Calculated properties

In the lab, Ti3Al (P63/mmc) shows a volume of 16.72 Å³/atom (300 K, diffraction). Calculations on Ti3Al [P63/mmc] with MEAM (force field) yield a volume of 17 Å³/atom.

Experiment gives YAlO3 (P63/mmc) a volume of 12.34 Å³/atom (diffraction). Calculations on YAlO₃ (yttrium aluminum oxide) [Imma] with GGA-PBE yield a volume of 10 Å³/atom.

With MACE-MPA-0 (machine-learned potential), we obtain for Ru₄Pt₂NiAl₇ intermetallic [P4mm] a volume of 14 Å³/atom.

Calculations on NbW2MoSe8 [P3m1] (-2.4% biaxial strain in the (0001) plane) with GFN1-xTB (tight binding) yield a volume of 18 Å³/atom.

When Cr2Se3 (R-3) is measured, the volume is 19.49 Å³/atom (diffraction). With GGA-PBEsol, we obtain for Cr₂Se₃ (chromium selenide) [R3̄] a volume of 18 Å³/atom.

With SevenNet-0 (machine-learned potential), we obtain for GeZn₃O₄ [P3m1] a volume of 13 Å³/atom.

Calculations on Ga2AlPAs2 [I-4m2] (-2.4% biaxial strain in the (100) plane) with PET-OMAD-S (machine-learned potential) yield a volume of 21 Å³/atom.

With MACE-MPA-0 (machine-learned potential), we obtain for HfNbGeO₆ [Imm2] a volume of 11 Å³/atom.

Calculations on InPGe [P6₃/mmc] with PBE+D3 yield a volume of 22 Å³/atom.

Calculations on CdCoO₂ (cadmium cobalt oxide) [Pmmm] with GGA-PBE yield a volume of 12 Å³/atom.

With r²SCAN, we obtain for Ge3Si [C2/m] a volume of 22 Å³/atom.

With PET-OMAD-S (machine-learned potential), we obtain for Ag₅CuSn₂ intermetallic [Pmm2] (-1% uniaxial strain along [010]) a volume of 17 Å³/atom.